Computed values

GGA-PBE predicts that a neutral Cu vacancy in intermetallic RuCu2Al6 in P-3m1, trigonal (cell size N_atoms = 36) has an average DOS within approximately ±0.4 eV of the Fermi level of 0.374 states/eV per atom. GGA-PBEsol gives a neutral Zn antisite on the Ag site in intermetallic Ag3Zn in Pm-3m, cubic (cell size N_atoms = 32) a mean radial shift ⟨Δr⟩ of the defect's first neighbours (negative if inward) of -0.020 Å and a largest displacement of a host atom of 0.049 Å. PET-OMAD-S (machine-learned potential) gives a neutral Ga antisite on the Sb site (site 1 of 2) in Ga2PSb in R3m, rhombohedral (pure-element reservoirs, 32-atom supercell) an E_form of 0.9 eV. DFT-LDA gives HgAg2SiTe4 in I-42m, tetragonal (remark: without LO-TO splitting) a highest-frequency Γ mode without LO–TO splitting of 344 cm^-1. GGA-PBEsol predicts that Ti2SO in Imm2, orthorhombic has a theoretical band gap of 0.0 eV. PBE0 predicts that a N atom occupying an O lattice site in wurtzite zinc oxide in P63mc, hexagonal (12.5% N-doped) has a theoretical maximum gap around the Fermi energy of 1.520 eV, a theoretical ε(lowest unoccupied) − ε(highest occupied) of 0.000 eV, a total spin moment ms of the cell of 0.998 Bohr magnetons and a maximum site-projected spin moment of 0.432 Bohr magnetons. As measured, undoped ZnO (P63mc) has a band gap of 3.37 eV (powder, 10 K, photoluminescence). GGA-PBEsol gives a (0 0 1) slab of alpha-cristobalite germanium dioxide in P41212, tetragonal (9.1 Å thin film) an ionization potential (IP) of 8.1 eV. PBE+D3(BJ) gives GaAl3TeSe3 in Cm, monoclinic a theoretical band gap of 1.0 eV. GGA-PBE predicts that a (0 1 0) slab of palladium platinum germanide (Pd2Pt4Ge3) in Amm2, orthorhombic (11.6 Å thin film) has a theoretical band gap of 0.0 eV. DFT-LDA predicts that a (1 0 0) slab of Mn2SiGe in P21, monoclinic (13.7 Å thin film) has a theoretical band gap of 0.0 eV. r²SCAN gives a (1 0 0) slab of Ga3AsSb2 in I-4m2, tetragonal (6.3 Å thin film) a surface formation energy of 0.6 J/m2. GGA-PBEsol gives AlGaNP in P3m1, trigonal a lowest optical phonon frequency at Γ (imaginary shown as negative) of 108.7 cm^-1. GGA-PBE gives cubic boron arsenide a bulk modulus K of 132 GPa. In the lab, it shows a bulk modulus of 148 GPa (zinc blende). DFT-LDA gives SnSiO4 in Cmmm, orthorhombic a theoretical smallest direct gap of 1.504 eV. PBE+rVV10L predicts that hafnium zirconium carbide (HfZr3C4) in Pm-3m, cubic has an average DOS within approximately ±0.4 eV of the Fermi level of 0.155 states/eV per atom and an energy of mixing ΔE_mix (reference states: HfC and ZrC, both in space group Fm-3m) of 3.035 meV atom⁻¹. r²SCAN gives silver cobalt aluminum oxide (AgCoAlO3) in Imm2, orthorhombic (remark: not the ground state; doubtful: it includes the strain energy of another functional's geometry) a formation energy of -1.6 eV/atom.